Simulation summary

Cu₃AsSe₄ (Pmn2₁) | DFT-HSE06 | computed direct gap E_g^dir 0.16 eV | computed energy gap including spin-orbit interaction 0.09 eV [experiment: Cu3AsSe4 (I-42m): band gap 0.88 eV (298 K)]
double perovskite Ca₂ScSbO₆ | DFT-r2SCAN | magnetic moment per atom 0.00 μB/atom
Tl₂ZnSnTe₄ (I-42m) | r2SCAN+rVV10 | magnetic moment per atom 0.00 μB/atom
ZrTaC2 (P4/mmm) | r2SCAN with the coupling to phonons | Sommerfeld constant γ from r2SCAN 4.25 mJ/(mol K²)
Y₂ZrO₅ (C2/c) | DFT-r2SCAN | mass per unit volume 5.30 g/cm^3 | ΔE vs. competing phases 85 meV/atom | cohesive energy of the solid 7.28 eV atom⁻¹
PbS₂ (P-3m1) | perturbation theory (r2SCAN) | optical dielectric constant (AMSET input) 13.0
Ti₃AuN (Pm-3m) | DFT-r2SCAN | cell volume per atom 13.9 Å^3/atom
AgRuO₄(105) surface (I4₁/a) | DFT-r2SCAN | surface formation energy 0.40 J/m2
trigonal SrGe₂ | DFT-r2SCAN | transport spin polarization (negative if minority spins dominate) 0.00 % | smallest principal plasma frequency 1.06 eV | ħω_p (largest principal component) 1.83 eV | product of bulk resistivity and electron mean free path 109.0 10⁻¹⁶ Ω m² | (ρλ)_min (best transport axis) 85.4 10⁻¹⁶ Ω m² | product of bulk resistivity and mean free path along the least favourable axis 243.1 10⁻¹⁶ Ω m²
AgIn₃ (R-3m) | DFT-r2SCAN | bulk elastic modulus 50 GPa
Nb₄AlC₃ MAX phase | G0W0@r2SCAN | inelastic lifetime τ of 2 eV electrons in the G0W0 approximation 7.6 fs | G₀W₀ IMFP for 2 eV electrons 2.7 nm | G₀W₀ IMFP for 5 eV electrons 0.7 nm | G0W0 quasiparticle lifetime of holes 2 eV below the Fermi level 12.7 fs | inelastic mean free path (IMFP) of 2 eV holes from G₀W₀ 4.0 nm
spinel CdAl2O4 (Fd-3m) | DFT-r2SCAN | highest principal lattice thermal conductivity (LTC) at 300 K from an r2SCAN phonon BTE calculation 11.28 W/m-K
TbPd₂Cu₃(30-31) surface (P6/mmm) | DFT-r2SCAN | surface formation energy 1.60 J/m2
half-Heusler ZrPtSn | r2SCAN+rVV10 | κ_L along a at 300 K (BTE, r2SCAN) 17.49 W/m-K | BTE-calculated b-direction phonon thermal conductivity κ_ph at 300 K in r2SCAN 17.49 W/m-K | κ_ph ∥ c (300 K, BTE, r2SCAN) 17.49 W/m-K | mean free path above which phonons carry half of the heat at 300 K (Boltzmann transport, r²SCAN) 65.2 nm | r2SCAN-BTE orientationally averaged lattice thermal conductivity at 300 K in the isotopically pure limit 18.45 W/m-K | four-phonon contribution to the total scattering rate of heat-carrying phonons at 300 K (BTE, r2SCAN) 4.9 %
Mg₂SnS₄ (Pnma) | DFT-HSE06 | minimum vertical separation between the two lowest conduction bands near the CBM (HSE06, up to 5 eV) 0.03 eV
LiGe₃SbTe₅ (Cm) | DFT-r2SCAN | mass per unit volume 5.80 g/cm^3 | ΔE vs. competing phases 49 meV/atom | cohesive energy of the solid 2.92 eV atom⁻¹
CuAlGeS₄ (I-4) | DFT-HSE06 | computed direct gap E_g^dir 3.09 eV
Sr₂YNbO₆ (Fm-3m) | r2SCAN+rVV10 | computed direct gap E_g^dir 3.55 eV [experiment: Sr2YNbO6 (P21/c): band gap 3.9 eV (powder, diffuse reflectance)]
Hf2Mn3Ir (P63/mmc), gap: HSE06, wavelength: 365, period: 100, width: 30, height: 150 | Meep, on r2SCAN | wire grid polarizer contrast ratio at 365 nm 32.7 dB | wire-grid transmittance T at λ = 365 nm 66 %
Ni₂PdSe₂ (I4/mmm) | DFT-r2SCAN | elastic shear modulus 41 GPa | E-modulus 110 GPa
CsHg₂Cl₅ (P2₁/m) | G0W0@r2SCAN (with r2SCAN's spin-orbit coupling added) | computed E_g^dir (G0W0+SOC) 4.96 eV | computed G0W0+SOC direct–fundamental gap difference 0.26 eV
Nb₃Ge₂ (P4/mbm) | DFT-r2SCAN | bulk elastic modulus 187 GPa
KInO (C2/m), (001) surface | r2SCAN+rVV10 | surface formation energy 0.35 J/m2
SrPtAs(20-23) surface (P6₃/mmc) | r2SCAN+rVV10 | surface formation energy 1.07 J/m2
Ti3VS6 (R-3), (11-23) surface | DFT-r2SCAN | surface formation energy 0.61 J/m2
MnNi2In4 (P4/mmm) | DFT-r2SCAN | E_f -0.14 eV atom⁻¹
PtAlGe (F-43m) | DFT-r2SCAN | bulk elastic modulus 139 GPa
AgMgGaTe₃ (Cm) | Boltzmann equation in r2SCAN+rVV10 | off-diagonal share of the lattice thermal conductivity at 300 K from r2SCAN Boltzmann transport 3.11 % | κ_L,max/κ_L,min at 300 K (r2SCAN, BTE) 1.50 | lattice contribution to the thermal conductivity along the least conducting axis at 300 K, calculated by solving the BTE with the r²SCAN functional 1.68 W/m-K | r2SCAN+vdW average phonon linewidth-to-frequency ratio at 300 K 2.6 % | isotropic average of the lattice thermal conductivity tensor at 300 K (Boltzmann transport, r2SCAN meta-GGA) 1.98 W/m-K
ordered Mg₀.₅Zn₀.₅S (P-4m2) | r2SCAN+rVV10 | static relative permittivity 7.3
Ba₂NiUO₆ (Fm-3m), gap: HSE06, wavelength: 218, thickness: 500 | r2SCAN+U | computed Kane energy at the minimum direct band gap 0.00 eV
Sc6Ni2In (Immm), (111) surface, no spin | DFT-r2SCAN | surface formation energy 1.42 J/m2
Ti₅O₂ (C2/m) | DFT-r2SCAN | cell volume per atom 12.9 Å^3/atom